| Crystal | Symmetry | System | Method | Remark | Result | lab value |
|---|---|---|---|---|---|---|
| ordered Rb1.5Na0.5MoO4 | P-3m1 | Ta_Mo, 1 out of 6 | DD-PBE0 | - | calculated widest gap near the Fermi level 4.950 eV; calculated gap between filled and empty levels 2.514 eV; net spin moment of the cell 1 μB; largest spin moment on one atom 0.364 μB | undoped Rb1.5Na0.5MoO4 (P-3m1): optical gap = 4.84 eV (UV-vis-NIR diffuse reflectance edge) |
| perovskite potassium tantalate | - | As_Ta, dopant: As, 25% | GW (G0W0 from PBE) | - | calculated widest gap near the Fermi level 3.440 eV; calculated gap between filled and empty levels 3.440 eV | undoped KTaO3 (perovskite, Pm-3m): band gap = 3.5 eV (approximate) |
| ZnPVO5 | C2/c | neutral P_V, 32 atoms/cell | HSE | doubtful: the cell's symmetry or starting geometry may have kept it from a lower structure | calculated widest gap near the Fermi level 2.048 eV; calculated gap between filled and empty levels 2.048 eV | - |
| Hf3S5Te | P31m | neutral Vac_Hf, 54 atoms/cell | r²SCAN | doubtful: the cell, or its vacuum, may be too small for this result | calculated widest gap near the Fermi level 0.795 eV; calculated gap between filled and empty levels 0.000 eV | - |
| LaBS3 | C2/m | Al substituting for B, 1 in 8 | r²SCAN | - | calculated widest gap near the Fermi level 2.237 eV; calculated gap between filled and empty levels 2.237 eV | undoped LaBS3 (Pna21): band gap = 3.18 eV |
| Cd2Zn5Te7 | P1 | Hg_Zn (site 2 of 5), 1 out of 10 | GGA-PBEsol | - | calculated widest gap near the Fermi level 0.806 eV; calculated gap between filled and empty levels 0.806 eV | - |
| KCu2BiCl6 | R-3 | neutral Vac_K, 40 atoms/cell | HSE | - | calculated widest gap near the Fermi level 3.171 eV; calculated gap between filled and empty levels 0.000 eV; net spin moment of the cell 1 μB; largest spin moment on one atom 0.116 μB | - |
| RbBeF3 | P212121 | neutral Vac_F (site 3 of 3), 40 atoms/cell | HSE | - | calculated widest gap near the Fermi level 6.427 eV; calculated gap between filled and empty levels 1.526 eV; net spin moment of the cell 1 μB; largest spin moment on one atom 0.057 μB | - |